With MACE-MPA-0 (machine-learned potential), we obtain for CuPt-ordered Ga0.5In0.5As (remark: without LO-TO splitting) a highest phonon wavenumber at q = 0 (without LO–TO splitting) of 238 1/cm.
With DFT-PBE, we obtain for Be3PBi in Pmm2 a DOS within ~0.2 eV of EF of 0.165 states/eV per atom.
Calculations on Fe3Co2Cu7 in P-4m2 (at 8 GPa) with MACE-MPA-0 (machine-learned potential) yield a mean atomic volume of 11 Å^3/atom.
With DFT-PBE, we obtain for ordered Hf0.25Zr0.75O2 in Immm (remark: without LO-TO splitting) a highest phonon wavenumber at q = 0 (without LO–TO splitting) of 753 1/cm.
With DFT-PBE, we obtain for Hf2ZrSiO8 in P2 (on the lattice of Hf2ZrTiO8) an average electron effective mass of 1.07 m_e.
With DFT-PBEsol, we obtain for ordered Zr0.125Ti0.875N in P2/m an a of 5.210 angstrom, a length of lattice vector b of 3.005 angstrom, a unit-cell parameter c of 9.982 angstrom, a crystal density of 5.807 g cm⁻³, a mean nearest-neighbor separation of 2.101 angstrom and a conventional unit-cell parameter β of 99.95 °.
Calculations on tungsten mononitride (WN) in P6_3/mmc (+1.5% uniaxial strain along [1-100]) with optB88-vdW yield a DOS within ~0.2 eV of EF of 0.331 states/eV per atom.
With DFT-PBEsol, we obtain for Zr4C3N in Pm-3m an E_f of -1.2 eV/atom.
Calculations on Al7As6Sb in R3m with DFT-PBE yield a computed minimum direct energy gap of 0.862 eV.
Calculations on a 2D form of gallium selenide (GaSe) (+2.25% biaxial strain in its plane) with PET-OMat-S (machine-learned potential) yield a strain-induced change in total energy of 8.072 meV per atom and an avg. in-plane σ2D (tension > 0) of 1.711 N/m.
Calculations on a 2D form of GeSSe with DFT-HSE06 yield a computed Eg of 0.7 eV.
Calculations on Ti2NbRu4Al in R-3m (-0.8% biaxial strain in the (11-20) plane) with PET-OMat-S (machine-learned potential) yield a mean atomic volume of 15 Å^3/atom.
Calculations on HfZrN in Cmmm (at 4 GPa) with DFT-PBEsol yield an a of 7.433 angstrom, a length of lattice vector b of 7.551 angstrom, a unit-cell parameter c of 3.229 angstrom, a crystal density of 10.40 g cm⁻³, a mean nearest-neighbor separation of 2.212 angstrom and a d_min(Zr–first shell) of 2.232 angstrom.
With DFT-r2SCAN, we obtain for ordered PbS0.5Se0.5 in R-3m (started as R-3m) an E_f of -0.7 eV/atom.
With r2SCAN+rVV10, we obtain for CaSe2 in I4/mmm a computed minimum direct energy gap of 0.810 eV.
Calculations on Ti2NBr in P-6m2 with DFT-PBEsol yield a bulk modulus B0 of 147 GPa.
Calculations on BiVO4 in P-1 (at 5 GPa) with DFT-PBEsol yield a mean atomic volume of 12 Å^3/atom. Experiment gives BiVO4 (Pbcn) at ambient pressure a volume of 13.44 Å³/atom (diffraction).
Calculations on WReO6 in P4/mmm (+3% biaxial strain in the (110) plane) with WC yield a mean atomic volume of 14 Å^3/atom.
Calculations on AgSn3 in Pm-3m (+1.5% shear strain between [001] and [110]) with DFT-PBE yield a mean nearest-neighbor separation of 3.285 angstrom, a d_min(Sn–first shell) of 3.285 angstrom and a longest center-to-vertex distance in the Sn coordination polyhedron of 3.320 angstrom.
With PET-OMat-S (machine-learned potential), we obtain for SrCaHfRuO6 in F-43m (remark: without LO-TO splitting) a highest phonon wavenumber at q = 0 (without LO–TO splitting) of 832 1/cm.
Calculations on rutile VO2 in P42/mnm with DFT-PBEsol yield a DOS within ~0.2 eV of EF of 0.504 states/eV per atom, a spin polarization near the Fermi level of 83.72 % and a max. atomic spin moment ms of 1.022 Bohr magnetons.
Calculations on BaZrTe3 in Pnma with DFT-PBEsol yield a mean atomic volume of 32 Å^3/atom.
Calculations on AuCuSnBi in P3m1 with SevenNet-l3i5 (machine-learned potential) yield a bulk modulus B0 of 76 GPa.
With DFT-PBEsol, we obtain for TiSn3S4Se4 in C2/m (-1.2% uniaxial strain along [001]) a DOS within ~0.4 eV of EF of 0.271 states/eV per atom, a strain-induced change in total energy of 0.965 meV per atom and a σ (uniaxial, tension positive) of -0.780 GPa.
With DFT-PBEsol, we obtain for Ta2As3 in Pnma a computed Eg of 0.0 eV.
Calculations on ordered Ge0.2Si0.8C in I-4m2 (+0.8% biaxial strain in the (001) plane) with DFT (LDA) (remark: doubtful) yield a mh* (harmonic average over directions) of 0.485 m_e.
Calculations on NaTl2MnF6 in I4/mmm with PBE+U yield an E_f of -2.6 eV/atom.
With PET-MAD-S 1.6+D3(BJ) (machine-learned potential), we obtain for ordered In0.5Ga0.25Al0.25N in P3m1 (-1.2% uniaxial strain along [0001]) a mean atomic volume of 13 Å^3/atom.
With DFT-r2SCAN, we obtain for hexagonal lanthanum oxide in P-3m1 a computed minimum direct energy gap of 4.357 eV. Experimentally, La2O3 (C-form, Ia-3) has an optical gap of 5.6 eV (film, onset of strong absorption, UV absorption edge).
With PW91, we obtain for ordered AgAuTe0.5Se0.5 in Amm2 (remark: doubtful: it relaxed to a cell whose proportions differ from the given one's by over 8%) an E_f of 0.1 eV/atom.
With DFT-PBE, we obtain for Cd2CuGeO4 in Cm (on the lattice of Mg2CuGeO4) (remark: doubtful: a control may not isolate what it is meant to, or may not be quite as described) a mean nearest-neighbor separation of 1.971 angstrom and an average Cd-site bond length (first coordination sphere) of 2.379 angstrom.
Calculations on arsenic triiodide (AsI3) in R-3 (at 0.5 GPa) with PBE0 yield a computed minimum direct energy gap of 3.417 eV.